Simulation summary

HSE06 run on Bi2OS2 (P4/nmm) finished: calculated least direct gap = 1.30 eV, calculated band gap with spin-orbit coupling = 0.68 eV; vs experiment: band gap = 0.99 eV (tetragonal layered, CeOBiS2 type, powder, diffuse reflectance), optical gap = 0.99 eV (from a Tauc plot that assumes a direct transition, at an unstated temperature, by diffuse reflectance, on a powder)
the study of doping limits (r²SCAN, against HSE06's band edges) run on Nd4Cu2O7 (C2/m) finished: n-type doping limit below the conduction-band bottom = 2.37 eV
r²SCAN run on Sr4Cu2O7 (C2/m), (2 0 -1) face finished: surface energy = 0.68 J/m2
PBEsol run on AlB2 (aluminum diboride) (P6/mmm) finished: bulk modulus = 191 GPa; vs experiment: bulk modulus = 170 GPa
r²SCAN+rVV10 run on Cs2TeO2F4 (C2/m), (0 0 1) face (remark: about 0.9 eV more on a face of like energy) finished: semilocal electron affinity = 2.22 eV, semilocal ionisation energy = 6.17 eV
HSE06 run on Ag2GaAlO4 (Pc) finished: energy of formation = -1.61 eV/atom
r²SCAN run on SrGa2Si2O8 (C2/c) finished: volume = 14.1 Å³/atom; vs experiment: volume = 13.97 Å³/atom (diffraction)
r²SCAN+rVV10 run on La4Ga2O (I4/mmm) finished: volume = 27.4 Å³/atom